Calculated properties

monoclinic Ag5In3O4 in C2/m, at a pressure of 3 GPa by PBEsol → volume 17.6 Å3/atom
trigonal Sn3Ge2Si in P3m1 by PET-OMat-S (machine-learned potential) → bulk modulus B 45 GPa
CuO in Fm-3m by PET-OMat-S (machine-learned potential) → bulk modulus B 169 GPa
tetragonal ordered PbTi0.5Zr0.5O3 in I4mm by PBEsol → lowest zone-centre optic mode frequency (negative when imaginary) -25.75 1/cm, average electronic part of the relative permittivity 6.876, static refractive index n(0) averaged over directions 2.622, refractive index difference ne − no -0.062 [experiment: PbTi0.5Zr0.5O3 (alloy, P4mm): refractive index = 2.54 (film, ellipsometry at 633 nm); PbTi0.5Zr0.5O3 (perovskite, P4mm): electronic permittivity = 5.64 (film, spectroscopic ellipsometry)]
MoW2Ti2S10, 2D form by r2SCAN → average nearest-neighbor distance 2.401 Å, thickness between the outermost atoms 3.171 Å, lattice parameter a 3.227 Å, cell length b 28.28 Å, average of the 6 shortest interatomic distances from the Ti site 2.434 Å
fluorite CaF2, +0.5% (111) biaxial strain by r2SCAN (remark: without LO-TO splitting) → top zone-centre optical mode 325 1/cm [experiment: unstrained CaF2 (fluorite, Fm-3m): highest zone-centre phonon = 320 cm⁻¹ (Raman spectroscopy)]
monoclinic SnNbSe2Te2 in P2/m, cell parameters taken from NbPtSe2Te2 by PBE → average DOS within approximately ±0.2 eV of the Fermi level 0.407 states/eV per atom
Hf3SnO8 in Pm-3m by LDA → CBM effective mass 0.27 m_e
monoclinic ordered W0.5Mo0.5Ge0.25Si1.75 in Pm by MACE-MPA-0 (machine-learned potential) → G_VRH 182.1 GPa, E_VRH 444.4 GPa
orthorhombic V3Ta5N8 in Fmm2, [001]–[100] shear strain: +1.12% by LDA → average DOS within approximately ±0.4 eV of the Fermi level 0.135 states/eV per atom
tetragonal Pb3SeTe2 in I4/mmm by PBEsol → formation energy per atom -0.41 eV atom⁻¹
NaCl-type LaN by r2SCAN → calculated direct band gap 0.224 eV
zincite (ZnO), +3% (0001) biaxial strain by BLYP → volume 13.2 Å3/atom [experiment: unstrained ZnO (P63mc): volume = 11.90 Å³/atom (298 K, diffraction)]
hexagonal RuMo in P-6m2, biaxially strained by +2.4% in the (0001) plane, cell otherwise fixed by r²SCAN+SOC → calculated energy band gap 0.00 eV [experiment: unstrained Mo0.5Ru0.5 (alloy): band gap = 0 eV (a metal, no gap)]
scheelite-type TcAgO4 by PBEsol → mh* (harmonic average over directions) 2.053 m_e
PtCu5 in C2/m, +0.5% uniaxial strain along [001] by r2SCAN → first-shell Pt bond distance (max.) 2.696 Å, average transverse strain -0.205 %
hexagonal SiTa in P63/mmc by PBEsol → calculated density 11.13 g/cm3, average nearest-neighbor distance 2.645 Å, lattice parameter a 3.004 Å, cell parameter along the c axis 7.986 Å, average of the 6 shortest interatomic distances from the Ta site 2.645 Å
hexagonal AlCrTaC in P63mc by LDA → average DOS within approximately ±0.2 eV of the Fermi level 0.585 states/eV per atom
Sr2HfNbO6 in P4/mmm by PBEsol → average DOS within approximately ±0.2 eV of the Fermi level 0.224 states/eV per atom
orthorhombic CuNiCo2 in Pmm2, biaxially strained by -3.6% in the (001) plane, cell otherwise fixed by r2SCAN → magnetization M 1.04 Bohr magnetons per atom
monoclinic Ni3VGeSi3 in Pm by PBE → volume 12.9 Å3/atom
KAu3S2 in C2/m by PBEsol (remark: doubtful: it includes the strain energy of another functional's geometry) → formation energy per atom -0.24 eV atom⁻¹
rock-salt SiC in Fm-3m by non-SCC DFTB (tight binding) → volume 11.4 Å3/atom [experiment: SiC (51-layer polytype, R3m): volume = 10.34 Å³/atom (diffraction)]
Mo2FeB2 in P4/mbm by PBEsol → lattice parameter a 5.705 Å, cell parameter along the c axis 3.139 Å, calculated density 8.756 g/cm3, average nearest-neighbor distance 2.115 Å, smallest first-neighbour distance of molybdenum 2.301 Å, first-shell Mo bond distance (max.) 2.315 Å [experiment: a = 5.782, c = 3.148 Å (Si2U3 type), density = 8.441 g/cm³]